Computed values

C<sub>8</sub>H<sub>7</sub>NO<sub>2</sub> [P2<sub>1</sub>] was studied in rVV10 (remark: without LO-TO splitting), where its highest-frequency Γ mode without LO–TO splitting equals 3255 1/cm.
Within DD-RSH-CAM, ordered Ba<sub>0.25</sub>Ca<sub>0.75</sub>Se [Cmmm] is found to have a calculated minimum direct band gap of 3.363 eV.
Within PBEsol, Zr3Ga5 [Pmmm] (on the lattice of Ti3Ga5) is found to have a near-Fermi-level density of states (DOS, window half-width ≈ 0.2 eV) of 0.384 states/eV per atom.
Within PBEsol, Si<sub>3</sub>NbO<sub>8</sub> [Cmmm] is found to have a ΔE<sub>f</sub> of -2.05 eV per atom.
Within SevenNet-0 (machine-learned potential), MgLa3S [Pmmm] (remark: doubtful: it relaxed to a cell whose proportions differ from the given one's by over 8%) is found to have a volume per atom of 30.7 Å^3/atom.
Within WC, VTlF<sub>8</sub> [Amm2] is found to have a calculated minimum direct band gap of 1.694 eV.
Within HSE06, ordered In<sub>0.75</sub>Ga<sub>0.25</sub>S [P3m1] (lattice fixed to that of In<sub>3</sub>GaSe<sub>4</sub>) is found to have a calculated minimum direct band gap of 1.132 eV.
Cu<sub>2</sub>CaO<sub>3</sub> [Pmmn] (-1.5% strain applied along the [100] axis) was studied in SG4, where its volume per atom equals 12.1 Å^3/atom.
PdRbCsSi<sub>2</sub> [P3m1] was studied in r²SCAN, where its hole effective mass (harmonic mean over directions) equals 0.605 m_0, its shear modulus (VRH average) equals 8.01 GPa, its modulus of elasticity (Hill average) equals 21.07 GPa, its elastic stiffness coefficient c<sub>11</sub> equals 18.60 GPa and its elastic stiffness coefficient c<sub>12</sub> equals 10.30 GPa.
TaMo<sub>3</sub>S<sub>7</sub>Te [Pm] was studied in r2SCAN+D3(BJ), where its volume per atom equals 19.1 Å^3/atom.
Ni<sub>12</sub>Fe<sub>3</sub>Mn [P4/mmm] was studied in PET-OMat-S (machine-learned potential), where its softest optical mode frequency at q = 0 (negative if unstable) equals 87.74 1/cm.
PtTi<sub>2</sub>Te<sub>6</sub> [C2/m] (under an applied pressure of 6 GPa) was studied in rVV10, where its near-Fermi-level density of states (DOS, window half-width ≈ 0.2 eV) equals 0.627 states/eV per atom.
Within SCAN, delafossite CoPdO<sub>2</sub> [R-3m] is found to have a calculated E<sub>g</sub> of 0.00 eV. Experiment gives it a band gap of 0 eV (delafossite, metallic, no gap).
Within GAM, TiNi5Cu2 [I4/mmm] (+1.6% biaxial strain in the (001) plane) (remark: doubtful: the average over energy may be far from the value at the Fermi level itself, and can even change the other way) is found to have a near-Fermi-level density of states (DOS, window half-width ≈ 0.2 eV) of 0.578 states/eV per atom.
Within r²SCAN, SnInTi<sub>4</sub> [P-6m2] is found to have a reflectance (589 nm) of 54.95 %, a refractive index n (λ = 589 nm) of 3.324, a k (589 nm) of 3.289, a refractive index n (λ = 193 nm) of 1.846 and a k (193 nm) of 2.349.
Within HSE06, CaGe<sub>2</sub>O<sub>5</sub> [P-1] (remark: doubtful: it includes the strain energy of another functional's geometry) is found to have a ΔE<sub>f</sub> of -2.20 eV per atom.